Simulation summary

formula	symmetry	system	measured	functional	remark	result
PtPdSi2	Pmn21	+2.4% uniaxial strain along [100]	-	SevenNet-0 (machine-learned potential)	-	strain energy 0.991 meV atom⁻¹; uniaxial stress (+ tensile, − compressive) 0.878 GPa
Pr$_2$SnGe$_2$	P4/mbm	-	-	GGA-PBEsol	-	density of states within about 0.2 eV of the Fermi energy 3.119 states/eV per atom; DOS spin polarization near E$_F$ 83.84 %; maximum local spin moment 1.998 μ_B
HfVO$_4$	P2$_1$/c	+1.6% uniaxial strain along [010]	-	MACE-MPA-0 (machine-learned potential)	-	strain energy 1.312 meV atom⁻¹; uniaxial stress (+ tensile, − compressive) 2.306 GPa
SrZrO3	Cmcm	-	-	WC	doubtful: it includes the strain energy of another functional's geometry	total energy with respect to the Pm$\bar{3}$m structure -41.86 meV atom⁻¹
Mo2SSe3	-	sheet, -1.6% biaxial strain in its plane	-	optB86b-vdW	-	reciprocal of the direction-averaged inverse hole effective mass 0.669 m₀
Ba$_2$SrSn$_3$O$_9$	P4/mmm	+3% biaxial strain in the (001) plane	-	rigid-ion Morse (force field)	-	strain energy 21.21 meV atom⁻¹; average in-plane normal stress (+ tensile, − compressive) 7.711 GPa
K2VNbO6	P4/mmm	-	-	PET-OMat-S (machine-learned potential)	-	elastic stiffness c44 98.65 GPa; Voigt-Reuss-Hill Poisson ratio ν$_{VRH}$ 0.222; aggregate compressional wave velocity V$_P$ 8.645 km/s; transverse wave speed c$_T$ in a polycrystalline solid 5.171 km/s; Θ$_D$ (elastic) 734.8 K
SiGe11	P3m1	-1.5% uniaxial strain along [11-20]	-	PET-OMat-S (machine-learned potential)	-	volume per atom 23.3 A^3/atom
Sr2InTaO6	I4/m	-	Sr2InTaO6 (P21/c): band gap 3.84 eV (powder, diffuse reflectance)	GGA-PBEsol	-	calculated min. direct gap 4.173 eV
Cu2InSn	P4/mmm	-	-	PET-OMat-S (machine-learned potential)	doubtful: it relaxed to a cell whose proportions differ from the given one's by over 8%; without LO-TO splitting	maximum zone-center phonon frequency (no LO-TO splitting) 149 cm-1
NbSi$_3$C$_2$Ge$_2$	P3m1	-	-	LDA	-	density of states within about 0.4 eV of the Fermi energy 0.381 states/eV per atom
SiO2	Fd-3m	+2.4% uniaxial strain along [001], other dimensions held	-	GGA-PBE	doubtful	reciprocal of the direction-averaged inverse hole effective mass 1.421 m₀
Pt	-	-	bulk modulus 282.7 GPa (fcc, 300 K)	EAM (force field)	-	K$_0$ 237 GPa
CuAu-ordered Al$_{0.5}$Ga$_{0.5}$As	P$\bar{4}$m2	-	-	GGA-PBE	-	min. optical phonon freq. at Γ (imag. as negative) 87.24 cm-1
YAlO$_3$	R32	on the lattice of ScAlO3	-	RPBE	-	calculated electronic band gap 5.01 eV
rhombohedral KNbO$_3$	R3m	-	highest zone-centre phonon 600 cm⁻¹ (A1(TO) frequency)	PET-OMAD-S (machine-learned potential)	without LO-TO splitting	maximum zone-center phonon frequency (no LO-TO splitting) 555 cm-1